{"formula": "SrMg4S2O3", "sg": "#8", "xc": "DFT-PBEsol", "volume [A^3/atom]": 15.9}
{"formula": "Sc2C (discandium carbide)", "sg": "#164", "xc": "DFT-PBEsol", "volume [A^3/atom]": 17.6}
{"formula": "Au2SbAsS4", "sg": "#1", "xc": "DFT-PBEsol", "volume [A^3/atom]": 24.3}
{"formula": "AgNCO", "sg": "#11", "case": "-1.5% uniaxial strain along [100]", "xc": "rVV10", "volume [A^3/atom]": 14.9, "experimental value": "unstrained AgNCO (P21/m): volume 14.89 Å³/atom (diffraction)"}
{"formula": "Na6OS2", "sg": "#164", "xc": "SCAN+rVV10", "volume [A^3/atom]": 17.9}
{"formula": "antiperovskite Ca3SnO", "sg": "Pm-3m", "case": "-0.75% biaxial strain in the (111) plane", "xc": "rev-vdW-DF2", "volume [A^3/atom]": 22.2, "experimental value": "unstrained Ca3SnO (Pm-3m): volume 22.59 Å³/atom (diffraction)"}
{"formula": "YAgOSe", "sg": "#129", "xc": "DFT-PBEsol", "volume [A^3/atom]": 17.6}
{"formula": "Rh5Zn", "sg": "#123", "xc": "SOGGA", "volume [A^3/atom]": 13.3}
{"formula": "SrYPt2Ga2", "sg": "#164", "xc": "SOGGA", "volume [A^3/atom]": 21.2}
{"formula": "Ge2Sn4Se5Te", "sg": "#156", "xc": "optB88-vdW", "volume [A^3/atom]": 27.5}
{"formula": "BaCuZnIn", "sg": "#160", "xc": "DFT-r2SCAN", "volume [A^3/atom]": 26.2}
{"formula": "Be2CdS2Se", "sg": "Cmc21", "xc": "DFT-PBEsol", "volume [A^3/atom]": 17.8}
{"formula": "FeZnSn2O6", "sg": "#146", "xc": "DFT-PBEsol", "volume [A^3/atom]": 11.5}
{"formula": "Heusler TiRu2Ga", "xc": "TM", "volume [A^3/atom]": 13.9}
{"formula": "zinc blende boron phosphide", "sg": "#216", "xc": "PBEsol+D3(BJ)", "volume [A^3/atom]": 11.3, "experimental value": "volume 11.68 Å³/atom (diffraction)"}
{"formula": "Al2S2BrI", "sg": "#25", "xc": "r2SCAN+D3(BJ)", "volume [A^3/atom]": 24.3}
{"formula": "wurtzite MgSe", "sg": "P63mc", "case": "-1.2% biaxial strain in the (10-10) plane", "xc": "DFT-PBEsol", "volume [A^3/atom]": 25.9}
{"formula": "ZrAuAl", "sg": "#194", "case": "-3% uniaxial strain along [11-20]", "xc": "PET-OMAD-S (machine-learned potential)", "volume [A^3/atom]": 17.8}
{"formula": "InB3AsBi3", "sg": "#38", "xc": "HISS", "volume [A^3/atom]": 21.9}
{"formula": "Na2PtSe2", "sg": "Cmc21", "case": "+2.4% uniaxial strain along [010]", "xc": "DFT-PBEsol", "volume [A^3/atom]": 22.5}
{"formula": "Au4Se4IBr3", "sg": "#1", "xc": "DFT-PBEsol", "volume [A^3/atom]": 28.1}
{"formula": "SnGeSi4", "sg": "#119", "xc": "GFN1-xTB (tight binding)", "volume [A^3/atom]": 23.8}
{"formula": "CoAl2", "sg": "#225", "xc": "optB88-vdW", "volume [A^3/atom]": 15.0}
{"formula": "PbHgSeTe", "sg": "P3m1", "xc": "DFT-HSE06", "volume [A^3/atom]": 37.7}